Computed values

Crystal	Symmetry	Method	Mean atomic volume [A^3/atom]	experimental value
TaCuZn	I4mm, #107	r2SCAN meta-GGA	14.3	-
SrAu6Si	R-3m, #166	r2SCAN meta-GGA	21.6	-
K3LaTb2Se6	C2/m, #12	r²SCAN+rVV10	29.7	-
La4HfAs5	I4, #79	r²SCAN+rVV10	27.1	-
MnCu4Zn15	P4/mmm, #123	r2SCAN meta-GGA	13.3	-
SrZn2GaSn	I4mm, #107	r2SCAN meta-GGA	22.2	-
TiPdAu4	P21/m	r2SCAN meta-GGA	16.7	-
SrAg(SO4)2	P-1, #2	r2SCAN meta-GGA	12.6	-
K4U3S10	I4mm, #107	r²SCAN+rVV10	28.4	-
Ti6In2Si	P-62m	r2SCAN meta-GGA	18.1	-
NbOCl2	C2/m	r²SCAN+rVV10	20.0	-
TlPuSn2Br8	P-1, #2	r²SCAN+U	37.6	-
NaAg2InF8	I422	r2SCAN meta-GGA	12.9	-
Mg2CoIrP2	Ibam, #72	r2SCAN meta-GGA	14.9	-
Sr2Ir5Zn12	R-3m, #166	r2SCAN meta-GGA	16.6	-
AgGa2S4	P-42m	r2SCAN meta-GGA	22.2	-
Eu2ScMoO6	P21/c, #14	r²SCAN+U	12.8	-
BaNiRhSb2	I-4m2, #119	r2SCAN meta-GGA	24.1	-
K2CaCu2Cl6	C2/m, #12	r²SCAN+rVV10	26.0	-
NaLaTc2O8	I-4, #82	r2SCAN meta-GGA	13.8	-
CsTiSnCl6	C2, #5	r²SCAN+U+rVV10	32.1	-
Fe2NiPd	P4/mmm, #123	r2SCAN meta-GGA	12.5	-
RbLaSe2	P63/mmc, #194	r²SCAN+rVV10	33.6	RbLaSe2 (R-3m): volume = 33.60 Å³/atom (153 K, diffraction)
La2CrC2	C2/m, #12	r2SCAN meta-GGA	18.6	-